According to hybrid DFT (HSE06), a nanosheet of hafnium diselenide has a calculated band gap of 1.17 eV.
At the DFT (r2SCAN) level, the (10-11) surface of lonsdaleite (carbon) in P6_3/mmc (H-terminated 8.7 Å slab) shows an ionization potential of 3.31 eV.
According to DFT (LDA), the (0001) surface of dhcp Co in P63/mmc (18.2 Å film) (remark: doubtful: it includes the strain energy of another functional's geometry) has a surface energy of 2.99 J/m2. As measured, Co (Fm-3m) has a mean surface energy of 2.282 J/m² (high temperature, near melting point).
According to HSE06@PBE, the (001) surface of rock-salt CsCl in Fm-3m (3.4 Å film) has a calculated band gap of 5.61 eV. Experimentally, bulk CsCl (Pm-3m) has a band gap of 8.3 eV.
According to rev-vdW-DF2, H2CoO2 in P-3m1 has a lattice constant a of 3.118 Å, a lattice constant c of 4.583 Å, a density of 4.000 g/cm³, a mean distance to the nearest neighbour of 1.202 Å and a mean spacing of the layers of 4.583 Å. Experimentally, H2CoO2 (P-3m1) has a = 3.17 Å (brucite type) and a density of 3.81 g/cm³ (β, C6 type).
According to DFT (LDA), Ta2AsP(100) surface in Imm2 (8.4 Å thick film) has a density of states within about 0.2 eV of the Fermi level of 0.574 states/eV per atom.
At the SCAN level, Ca2SnGe2 in P4/mbm shows a density of states within about 0.4 eV of the Fermi level of 0.373 states/eV per atom.
According to DFT-PBEsol, a neutral Si-on-Mo antisite in W2MoSi6 in C222 (36-atom cell) has a mean outward shift of the defect site's first shell of neighbours of -0.011 Å and a largest shift of a host atom of 0.047 Å.
At the DFT-PBE level, WMoGe2Si2(010) surface in Cmmm (16.2 Å thick film) shows a surface energy of 1.65 J/m2.
At the DFT-PBEsol level, HfTiO4 in P-421m shows a volume of 11.4 Å³/atom.
At the PBE+D3(BJ) level, a sheet of 4H-SnS2 in P63mc (1 layer) shows a hole mass (harmonic mean over directions) of 0.475 m_e.
At the DFT-PBE level, ScAlN2 in C2 shows a mean distance from Al to its 6 nearest neighbours of 2.120 Å.